Calculated properties

compound & space group & measured & functional & volume [Å³/atom] \\
\hline
Cs$_2$Hg$_3$Sn$_2$ & P$\bar{4}$3m & - & PBE & 44.0 \\
Cd2P3I & C2/c & Cd2P3I (Cc): volume 23.74 Å³/atom (diffraction) & r2SCAN+rVV10 & 23.8 \\
ordered Rb$_{1.5}$Li$_{0.5}$S & Ibam & - & r2SCAN & 35.8 \\
Fe$_3$GeO$_6$ & Cc & - & r2SCAN+U & 10.8 \\
Rb$_3$NaTe & Pm$\bar{3}$m & - & PBE & 71.0 \\
Ta$_4$WOsB$_4$ & P4/mnc & - & PBE & 12.1 \\
BaPuF$_6$ & C2 & - & r2SCAN & 14.3 \\
Cs$_2$RbCl$_3$ & Immm & - & r2SCAN+rVV10 & 39.3 \\
Cs2NaFeF6 & Fm-3m & volume 16.68 Å³/atom (diffraction) & r2SCAN & 16.6 \\
PbRe2O8 & P-3m1 & PbRe2O8 (P31m): volume 15.33 Å³/atom (diffraction) & r2SCANh & 17.4 \\
TiVO$_4$ & P2$_1$ & - & r2SCAN+rVV10 & 10.1 \\
TlInCl2 & Fm-3m & - & r2SCAN+rVV10 & 27.1 \\
Ra(PF6)2 & P-1 & - & r2SCAN+rVV10 & 13.2 \\
NaZnBi & P4/nmm & - & r2SCAN+rVV10 & 25.3 \\
FeTa$_2$Se$_6$ & P$\bar{3}$1m & - & r2SCAN+rVV10 & 22.4 \\
K2PdAs2 & Cmcm & - & HSEsol & 27.6 \\